Calculated properties

1. Sc₂BO [Cmcm]: r²SCAN volume 12.1 Å³/atom
2. GaTaNb₄O₁₂ [Cmmm]: r²SCAN volume 11.5 Å³/atom
3. Na₃SbO₄ [P2/c]: r²SCAN+rVV10 volume 12.0 Å³/atom; vs expt.: volume 12.21 Å³/atom (diffraction)
4. InSe [I4/mcm]: r²SCAN+rVV10 volume 27.3 Å³/atom
5. SrPbTe2 [P4/mmm]: r²SCAN+rVV10 volume 35.7 Å³/atom
6. Nd₅NiBi₂ [Pbam]: r²SCAN volume 30.5 Å³/atom
7. K₂C₆ON₈ [Fddd]: r²SCAN volume 12.3 Å³/atom
8. LiCuVO4 [Imma]: r²SCAN volume 10.1 Å³/atom; vs expt.: volume 10.26 Å³/atom (diffraction)
9. NaSn2Sb2 [R-3m]: r²SCAN+rVV10 volume 30.3 Å³/atom
10. Y₃PdSn₃ [C2/m]: r²SCAN volume 25.3 Å³/atom
11. Li5AlHF7 [P213]: r²SCAN volume 9.5 Å³/atom
12. Nb₄Pt₄In₃Ga [P4̄3m]: GGA-PBEsol volume 19.4 Å³/atom
13. BaNi₂P₄ [P6₂22]: r²SCAN volume 17.5 Å³/atom
14. CsTi28B32O8N8 [R-3m]: r²SCAN+rVV10 volume 10.1 Å³/atom
15. RbKTi₄W₁₀Bi₂ [P4mm]: r²SCAN+rVV10 volume 21.1 Å³/atom
16. ScMgAu₂ [Fm3̄m]: r²SCAN volume 18.4 Å³/atom
17. AgAlSiTe₄ [I4̄]: r²SCAN+rVV10 volume 30.4 Å³/atom
18. InZr₄N₅ [R3̄m]: r²SCAN volume 14.0 Å³/atom
19. KMnS₂ [I4̄m2]: r²SCAN volume 23.2 Å³/atom
20. TlCoO₂(OH)₂ [Cm]: r²SCAN+rVV10 volume 9.8 Å³/atom
21. HeNi2Si4 [R-3m], no spin: r²SCAN volume 11.7 Å³/atom
22. zincblende MgS: r²SCAN volume 22.7 Å³/atom; vs expt.: MgS (Fm-3m): volume 17.61 Å³/atom (diffraction)
23. WReB₄ [Pmma]: r²SCAN volume 9.3 Å³/atom
24. α-GeSe [Pnma]: r²SCAN volume 24.8 Å³/atom; vs expt.: volume 22.91 Å³/atom (diffraction)
25. Mg₃Ga₂Te₄O₁₈ [R32]: r²SCAN volume 11.1 Å³/atom
26. La₅Y₃O₁₂ [P3m1]: HSE volume 15.3 Å³/atom
27. BaTiTeO6 [P-31c]: r²SCAN volume 15.1 Å³/atom
28. Sr5CaIr4O18 [P1]: r²SCAN volume 14.4 Å³/atom
29. MgCu₂AlSi₃AsP₈ [P4̄]: r²SCAN volume 19.1 Å³/atom
30. CaPdTl₂ [Cmcm]: r²SCAN volume 24.1 Å³/atom
31. Hf₅O₂ [C2/c]: r²SCAN volume 16.3 Å³/atom
32. Ta₂N₃ [Cmcm]: r²SCAN volume 10.5 Å³/atom